- LaFeSi (space group P4/nmm), -3% uniaxial strain along [001]: SevenNet-0 (machine-learned potential) (remark: without LO-TO splitting) highest phonon wavenumber at q = 0 (without LO–TO splitting) 383 cm⁻¹
- SnSe₂, nanosheet, +2.4% uniaxial strain in its plane, at right angles to a shortest lattice vector, other dimensions held: DFT (PBE) frequency of the lowest Γ-point optical mode (negative values denote imaginary frequencies) 102.5 cm⁻¹
- InGa₃Se₄ (space group P3m1): DFT-LDA incompressibility 37 GPa
- BaTiO3 (space group Amm2): DFT-LDA ε_∞ (isotropic average) 5.627, static refractive index n(0) averaged over directions 2.372; vs expt.: refractive index 2.395 (orthorhombic, at 589 nm, least principal value); BaTiO3 (P4mm): electronic permittivity 5.8 (square of refractive index)
- Cd₂SeTe (space group P-4m2): bond-order (force field) frequency of the lowest Γ-point optical mode (negative values denote imaginary frequencies) 80.02 cm⁻¹
- AuCuSn2 (space group P-6m2): PET-OMat-S (machine-learned potential) (remark: without LO-TO splitting) highest phonon wavenumber at q = 0 (without LO–TO splitting) 220 cm⁻¹
- Ge₄Si₃ (space group R3m), -1.2% biaxial strain in the (0001) plane: Tersoff (force field) strain-induced change in total energy 3.816 meV per atom, average of the two in-plane principal stresses (tension taken as positive) -2.440 GPa
- löllingite-type RuAs₂: r2SCAN meta-GGA calculated band gap 0.58 eV; vs expt.: band gap 0.69 eV (powder, temperature-dependent resistivity)
- TiS₂ (space group Pca2₁): DFT (PBE) calculated band gap 0.35 eV; vs expt.: TiS2 (1T, P-3m1): band gap 0.17 eV
- InScGaAlSe₆ (space group R3): SevenNet-0 (machine-learned potential) frequency of the lowest Γ-point optical mode (negative values denote imaginary frequencies) 48.18 cm⁻¹
- HfZrGe₂O₈ (space group C2/m), +0.5% uniaxial strain along [010]: r2SCAN meta-GGA electron effective mass 0.36 m_0
- AlRhCu₂ (space group P2/m), on the lattice of AlAgCu2: SevenNet-l3i5 (machine-learned potential) frequency of the lowest Γ-point optical mode (negative values denote imaginary frequencies) 65.94 cm⁻¹